Calculated properties

Formula; Symmetry; System; expt.; Functional; Remark; Result
Sn4PbTe5; I4/m; -; -; PET-OMAD-S (machine-learned potential); -; formation energy -0.31 eV/atom
MoSn3Se8; P3m1; -; -; HSE12; -; calculated band gap 0.00 eV
BiSeI; P21/m; +1% biaxial strain in the (100) plane, other dimensions held; -; DFT (LDA); -; mean electron effective mass 0.22 m_e
ZrMnO4; P21/c; at p = 6 GPa; -; DFT (r2SCAN); -; net magnetic moment 0.00 μB/atom
Ta3O8; Pmma; under uniaxial strain of +1.5% in the [010] direction, other dimensions fixed; -; hybrid DFT (HSE06); -; "density of states within about 0.4 eV of the Fermi level 0.331 states/eV per atom; energy relative to the unstrained cell 5.916 meV/atom; uniaxial stress, positive in tension 9.218 GPa"
Li2CdGeSe3Te; Cm; -; -; TASK; doubtful; hole mass (harmonic mean over directions) 0.999 m_e
LaH2I; R-3m; -; -; PBEsol+D3(BJ); -; formation energy -1.24 eV/atom
wurtzite CdS; P63mc; +1% uniaxial strain along [1-100], other dimensions held; unstrained CdS (wurtzite, P63mc): band gap = 2.42 eV (at Γ); DD-r²SCANH; -; calculated band gap 2.51 eV
hexaindium heptasulfide (In6S7); P21/m; [010] axis strained uniaxially by -1.6%; unstrained In6S7 (P21/m): band gap = 0.64 eV (single crystal, electrical conductivity and Hall coefficient against temperature); hybrid DFT (HSE06); -; calculated band gap 0.84 eV
wurtzite MgSe; P63mc; -2.25% uniaxial strain along [11-20]; "unstrained MgSe (hexagonal, P63mc): a = 4.145, c = 6.723 Å; unstrained MgSe (rock salt, Fm-3m): density = 4.21 g/cm³"; hybrid DFT (HSE06); -; "lattice constant a 4.228 Å; lattice constant c 6.845 Å; density 3.289 g/cm³; mean distance to the nearest neighbour 2.562 Å; shortest distance from Se to its first shell of neighbours 2.562 Å; longest distance from Se to its first shell of neighbours 2.578 Å"
Zn2HfSiO6; R3; -; -; hybrid DFT (HSE06); -; calculated band gap 5.35 eV
Ba5YC6; C2/m; [010] axis strained uniaxially by -1.5%; -; DFT (PBEsol); -; "lattice constant a 6.867 Å; lattice constant b 11.90 Å; lattice constant c 6.994 Å; density 5.255 g/cm³; mean distance to the nearest neighbour 2.581 Å; shortest distance from C to its first shell of neighbours 2.374 Å"
Cs2GeF6; Fm-3m; -; highest zone-centre phonon = 614 cm⁻¹ (powder, Raman); DFT (r2SCAN); without LO-TO splitting; highest zone-center phonon frequency 599 cm-1
ScAu2O4; I41/a; -; -; SevenNet-l3i5 (machine-learned potential); -; "elastic constant C44 36.64 GPa; Poisson's ratio (Hill average) 0.361; longitudinal speed of sound in a polycrystal 4.706 km/s; transverse speed of sound in a polycrystal 2.194 km/s; elastic Debye temperature 318.9 K"
Ta4RhNi; I422; in the unit cell of Ta4RhSn; -; SOGGA11; -; density of states within about 0.2 eV of the Fermi level 0.996 states/eV per atom
L11 silver antimony ditelluride; -; -; AgSbTe2 (alloy, Fm-3m): longitudinal speed of sound = 2.758 km/s (97% dense, ultrasonic pulse-echo), transverse speed of sound = 1.629 km/s (97% dense, ultrasonic pulse-echo); SevenNet-l3i5 (machine-learned potential); -; "shear modulus (Hill average) 17.87 GPa; Young's modulus (Hill average) 47.69 GPa; energy relative to the Amm2 structure -89.68 meV/atom; Poisson's ratio (Hill average) 0.334; longitudinal speed of sound in a polycrystal 3.202 km/s; transverse speed of sound in a polycrystal 1.597 km/s"